Calculated properties

crystal & symmetry & case & measured & theory & ΔH_f [eV atom⁻¹] \\
\hline
triclinic Sb2Si15As16S15 & P1, triclinic & - & - & rev-vdW-DF2 & -0.2 \\
tetragonal CsCu3S4 & I-42m, tetragonal & - & - & r2SCAN+rVV10 & -0.4 \\
trigonal Li2Rh3Sn & P-3m1, trigonal & - & - & r2SCAN+rVV10 & -0.3 \\
triclinic K24Bi7AuCl48 & P-1, triclinic & - & - & HSEsol & -1.7 \\
rhombohedral SnP3 & R-3m, rhombohedral & - & - & r2SCAN+rVV10 & 0.0 \\
monoclinic PtMoO4 & C2/c, monoclinic & - & - & r2SCAN meta-GGA & -1.5 \\
monoclinic Ag2Ge13O24 & P21/c, monoclinic & - & - & GGA-PBEsol & -1.6 \\
kappa-phase Hf9Re4B & - & - & - & r2SCAN meta-GGA & -0.4 \\
monoclinic ZnB2O4 & C2/c, monoclinic & - & - & r2SCAN meta-GGA & -2.3 \\
tetragonal TbYSb2 & P4/mmm, tetragonal & - & - & r2SCAN meta-GGA & -1.4 \\
Gd4Cr4SiO20 & I41/a & - & - & r2SCAN meta-GGA & -2.7 \\
orthorhombic GaTh2GeTe2 & Immm, orthorhombic & - & - & r2SCAN meta-GGA & -1.1 \\
hexagonal Ni2SbTe2 & P63/mmc, hexagonal & - & - & r2SCAN+rVV10 & -0.3 \\
orthorhombic ReOs3Ir3 & Pbcm, orthorhombic & - & - & r2SCAN meta-GGA & -0.1 \\
BeCoAlO4 & P4122 & - & - & r2SCAN meta-GGA & -2.5 \\
MgSn2O3 & Pnma & - & - & r2SCAN meta-GGA & -1.8 \\
trigonal RbSc6N3S4 & P-3m1, trigonal & - & - & r2SCAN meta-GGA & -2.0 \\
orthorhombic Cs6RhPd23Te12 & Immm, orthorhombic & - & - & r2SCAN meta-GGA & -0.4 \\
orthorhombic MgAl2SiN4 & Pmn21, orthorhombic & - & - & r2SCAN+rVV10 & -1.5 \\
hexagonal SrPd4B & P6/mmm, hexagonal & - & - & r2SCAN meta-GGA & -0.5 \\
GeSi39C40 & P3m1 & - & - & r2SCAN meta-GGA & -0.3 \\
wurtzite HgTe & P63mc, hexagonal & - & HgTe (F-43m): formation enthalpy -7.6 kcal/mol (298 K) & r2SCAN+rVV10 & -0.2 \\
Fe12Al4C3 & Im-3m & - & - & r2SCAN meta-GGA & 0.0 \\
monoclinic CsGaC9SbTe & Cm, monoclinic & - & - & r2SCAN+rVV10 & -0.1 \\
tetragonal Ni3Au2Al4 & I4/mmm, tetragonal & - & - & r2SCAN meta-GGA & -0.5 \\
tetragonal La4Sb3N & I-42d, tetragonal & - & - & r2SCAN+rVV10 & -1.5 \\
monoclinic Y2AlIrMo2O12 & P21, monoclinic & - & - & r2SCAN meta-GGA & -2.6 \\
monoclinic PbPtI6 & C2/c, monoclinic & - & - & r2SCAN+rVV10 & -0.4 \\
gamma-Si3N4 & - & - & formation enthalpy -776 kJ/mol (powder, oxide melt drop solution calorimetry) & r2SCAN+rVV10 & -1.2 \\
orthorhombic CdAlSbTe & Pmn21, orthorhombic & - & - & r2SCAN+rVV10 & -0.4 \\
orthorhombic Y2Bi4O8Te & Cmmm, orthorhombic & - & - & r2SCAN+rVV10 & -2.1 \\
tetragonal Zn19SnTe20 & P-4, tetragonal & NM calculation & - & r2SCAN+rVV10 & -0.5 \\